{"formula": "Rb2AgTaS4", "sg": "Fddd, No. 70", "xc": "HSE06", "computed band gap [eV]": 3.0}
{"formula": "NaMnInS3", "sg": "P21, No. 4", "xc": "r²SCAN", "net moment per magnetic atom with spins free to turn [μB]": 0.00}
{"formula": "Cu4Rh5O10", "sg": "C2/m", "xc": "r²SCAN", "density [g/cm³]": 6.61, "energy above competing phases [meV/atom]": 39, "cohesive energy [eV/atom]": 4.53, "states at Fermi level [per eV per atom]": 0.31}
{"formula": "HgWO4", "sg": "C2/c", "xc": "the Wannier-Mott model (on r2SCAN's masses and permittivity)", "binding energy of the exciton by the Wannier-Mott model [eV]": 0.385, "radius of the exciton by the Wannier-Mott model [Å]": 4.0}
{"formula": "NaNi2S3", "sg": "P-3m1", "xc": "r2SCAN+rVV10", "formation energy [eV/atom]": -0.7}
{"formula": "2H-CdI2", "sg": "P-3m1", "xc": "HSE06+D3", "computed least direct gap [eV]": 3.66, "density [g/cm³]": 5.93, "experiment": "density 5.67 g/cm³ (α (C6)); CdI2 (P63mc): smallest direct gap 3.8 eV (at an unstated temperature, by optical reflectivity, on a single crystal)"}
{"formula": "SrEuP2O6", "sg": "P3m1, No. 156", "xc": "r²SCAN", "remark": "the magnetic order is undecided", "largest atomic moment [μB]": 6.82, "magnetisation [T]": 0.58, "lead of parallel spins over the best other order [meV per magnetic atom]": 0.0}
{"formula": "CoCl2", "sg": "I-42d, No. 122", "xc": "r2SCAN+U fit to orders, Monte Carlo", "Néel temperature by the fit to orders [K]": 57, "experiment": "CoCl2 (hexagonal layered, R-3m): Néel temperature 25 K"}
{"formula": "Mn5O8", "sg": "C2/m, No. 12", "xc": "r2SCAN+U", "computed band gap [eV]": 1.5}
{"formula": "SrMo2O4", "sg": "P21/m, No. 11", "xc": "r2SCAN+U", "volume [Å³/atom]": 14}
{"formula": "KGeH3", "sg": "P21/m, No. 11", "xc": "r²SCAN", "magnetic moment [μB/atom]": 0.0}
{"formula": "olivine MgMnSiO4", "xc": "r2SCAN+U", "shear modulus [GPa]": 63, "Young's modulus [GPa]": 162}
{"formula": "cubic GeTe", "sg": "Fm-3m", "xc": "HSE06", "computed band gap [eV]": 0.4, "experiment": "GeTe (amorphous): optical gap 0.7 eV (298 K, Tauc gap)"}
{"formula": "(SF3)(AsF6)", "sg": "P63", "xc": "PBE+D3", "magnetic moment [μB/atom]": 0.0}
{"formula": "Y2Co17", "sg": "P63/mmc, No. 194", "xc": "r²SCAN", "density [g/cm³]": 8.22, "energy above competing phases [meV/atom]": -3, "cohesive energy [eV/atom]": 4.73, "states at Fermi level [per eV per atom]": 0.89, "experiment": "density 8.003 g/cm³ (Th2Ni17 type, X-ray density)"}
{"formula": "MgCoO2", "sg": "Fd-3m", "xc": "r2SCAN+U", "density [g/cm³]": 5.04, "energy above competing phases [meV/atom]": 7}
{"formula": "CsInTe3", "sg": "P21/c, No. 14", "case": "compare: mixture", "xc": "PBE against the same mixture", "energy in PBE above the mixture of its competing phases [meV per atom]": 4}
{"formula": "Mg2ZnSb2", "sg": "P3m1, No. 156", "xc": "r2SCAN+rVV10", "magnetic moment [μB/atom]": 0.0}
{"formula": "RhVO4", "sg": "C2/m, No. 12", "xc": "r²SCAN", "remark": "the magnetic order is undecided", "largest atomic moment [μB]": 0.16, "magnetisation [T]": 0.03, "size of the spin polarisation at Fermi level [%]": 40, "lead of parallel spins over the best other order [meV per magnetic atom]": 2.5}
{"formula": "Li5AuAs2", "sg": "P63/mmc, No. 194", "xc": "r²SCAN", "formation energy [eV/atom]": -0.7}
{"formula": "TlNiCl3", "sg": "R-3m, No. 166", "xc": "r2SCAN+rVV10", "shear modulus [GPa]": 16.9, "Young's modulus [GPa]": 43}
{"formula": "KInP2", "sg": "P-421m, No. 113", "xc": "r2SCAN+rVV10", "volume [Å³/atom]": 30}
{"formula": "Fe3NiN", "sg": "P4/mmm, No. 123", "xc": "GGA-PBE", "density [g/cm³]": 7.45, "energy above competing phases [meV/atom]": 39, "cohesive energy [eV/atom]": 5.00, "states at Fermi level [per eV per atom]": 0.52}
{"formula": "LiMn2VO6", "sg": "R3, No. 146", "case": "transition: Curie", "xc": "r2SCAN+rVV10 fit to orders, mean field", "mean-field Curie temperature by the fit to orders [K]": 316}
{"formula": "RuV2Cl6", "sg": "R-3, No. 148", "xc": "r2SCAN+rVV10", "magnetic moment [μB/atom]": 0.0}
{"formula": "Ni2Si3", "sg": "P-3m1, No. 164", "xc": "LDA", "density [g/cm³]": 5.51, "states at Fermi level [per eV per atom]": 0.46}
{"formula": "CoV2O5F2", "sg": "C2/m", "xc": "r2SCAN+U", "largest atomic moment [μB]": 2.57, "magnetisation [T]": 0.00, "lead of parallel spins over the best other order [meV per magnetic atom]": -0.8}
{"formula": "Mg2Co2O8H7", "sg": "P1, No. 1", "xc": "the learned potential PET-OMATPES, at its own relaxed structure and not DFT's", "volume in a learned potential, at its own relaxed structure [Å³ per atom]": 7.45, "formation energy in a learned potential, at its own relaxed structures [eV per atom]": -1.504, "energy above rivals in a learned potential, at its own relaxed structures [meV per atom]": 25}
{"formula": "Ba3Sb4O13", "sg": "R3m, No. 160", "xc": "r²SCAN", "volume [Å³/atom]": 15}
{"formula": "Al2(HPO4)(H2PO4)(PO4)", "sg": "P1", "xc": "r²SCAN", "density [g/cm³]": 1.99, "cohesive energy [eV/atom]": 5.27}
{"formula": "SrPbV2O6", "sg": "I4mm, No. 107", "xc": "r2SCAN+U", "volume [Å³/atom]": 13}
{"formula": "Rb2PdH6", "sg": "Fm-3m, No. 225", "xc": "HSE06", "computed least direct gap [eV]": 4.46}